| Crystal | Space group | System | Functional | Remark | Calculated band gap [eV] | expt. |
|---|---|---|---|---|---|---|
| Zr6O | P-31m, No. 162 | no spin | r²SCAN | - | 0.00 | - |
| Ca2GaSbN4 | Pmn2_1, No. 31 | - | HSE06 | - | 2.16 | - |
| C40 CrSi2 | P6222 | - | r²SCAN | - | 0.57 | band gap 0.35 eV (C40, single crystal) |
| BaTe4O9 | C2/c | - | HSE06 | - | 4.39 | - |
| TiCuGa2 | P4/mmm, No. 123 | - | r²SCAN | - | 0.00 | - |
| BiNb3O9 | P2_1/m, No. 11 | - | HSE06 | - | 3.44 | - |
| PtSi29N40 | P1, No. 1 | - | r2SCAN0 | - | 2.81 | - |
| ordered AgIn0.5Ga0.5O2 | P-3m1, No. 164 | - | DD-r2SCANH with spin-orbit coupling | - | 2.26 | - |
| CoNbO4 | C2/m, No. 12 | start: r²SCAN | GW (G₀W₀@r2SCAN) | - | 1.82 | - |
| HgCd2O3 | Immm, No. 71 | - | HSE06 | - | 0.00 | - |
| Ag4CdGe2S7 | Cc | - | DD-RSH-CAM with spin-orbit coupling | - | 2.32 | - |
| Cu16Cd8Sn7RuTe16S16 | Fmm2, No. 42 | - | HSE06 | - | 0.60 | - |
| Na23Ba6Ag | Fm-3m, No. 225 | - | HSE06 | - | 0.00 | - |
| Mg7SnSb8F40 | P1 | - | HSE06 | - | 5.14 | - |
| Na2Ti3O7 (disodium trititanate) | P2_1/m, No. 11 | - | HSE06 | - | 4.85 | optical gap 3.7 eV (pristine, undoped, UV-vis diffuse reflectance) |
| wurtzite indium monoantimonide | P6_3mc, No. 186 | - | r²SCAN | without spin-orbit coupling | 0.05 | InSb (zinc blende, F-43m): band gap 0.24 eV |